Simulation summary

HSEsol run on gamma′-gallium selenide (space group No. 166), (0001) plane strained biaxially by -1.5% finished: computed smallest direct gap = 2.031 eV [expt.: unstrained GaSe (2H epsilon layered hexagonal, P-6m2): smallest direct gap = 2.02 eV (300 K, optical absorption)]
PBEsol run on Al₂NbTi₂ (space group No. 38) finished: formation energy = -0.2 eV/atom
HSE06 run on Cd5S2Se2Te (space group I-4m2) finished: computed band gap = 1.3 eV
PBEsol run on Be₂MgTe₃ (space group No. 9) finished: volume = 25 Å³/atom
vdW-DF-cx run on CrHgF₆ (space group No. 148) finished: magnetic moment = 0.2 μB/atom
PET-OMat-S (machine-learned potential) run on CdAs2 (space group I4122), -1.5% biaxial strain in the (110) plane (remark: without LO-TO splitting) finished: highest zone-center phonon = 245 cm-1
MACE-MPA-0 (machine-learned potential) run on CaSrBr₂ (space group No. 166) finished: formation energy = -1.5 eV/atom
PBEsol run on InCuZr (space group No. 216), keeping the ZrAuIn lattice finished: lowest optical phonon at the zone centre (negative if imaginary) = 139.1 cm⁻¹
PBEsol run on BaSrZn4 (space group Immm) finished: density of states within about 0.2 eV of the Fermi level = 0.758 states/eV per atom, shear modulus (Hill average) = 13.32 GPa, Young's modulus (Hill average) = 35.65 GPa, Poisson's ratio (Hill average) = 0.338, longitudinal speed of sound in a polycrystal = 3.205 km/s, transverse speed of sound in a polycrystal = 1.586 km/s
PBEsol run on LaCuZnAl2 (space group I-4m2), on the lattice of LaAuZnAl2 finished: resistivity times mean free path, ρλ (along c) = 11.69 10⁻¹⁶ Ω m²
r²SCAN run on AlCd₂AgS₄ (space group No. 121) finished: computed band gap = 1.8 eV
r²SCAN+D3(BJ) run on Au₂CaGeS₂Se₂ (space group No. 5) (remark: doubtful: it includes the strain energy of another functional's geometry) finished: formation energy = -0.7 eV/atom
HSE06 run on BiSnIn₂Au (space group No. 156) finished: volume = 27 Å³/atom
PET-MAD-S 1.6 (machine-learned potential) run on Cd₄SbAsI₂ (space group No. 82) finished: transverse speed of sound in a polycrystal = 1.258 km/s, elastic Debye temperature = 127.7 K
PBEsol run on Nb₅As₂P₃ (space group No. 187) (remark: doubtful) finished: resistivity from phonons at 300 K (in the basal plane) = 33.87 μΩ cm, resistivity from phonons at 300 K (along c) = 14.84 μΩ cm, electron-phonon coupling constant λ = 0.086, electrons' mean free path at 300 K = 20.83 nm
PET-OMat-S (machine-learned potential) run on Ga₃NAs₂ (space group No. 156) finished: lowest optical phonon at the zone centre (negative if imaginary) = 50.35 cm⁻¹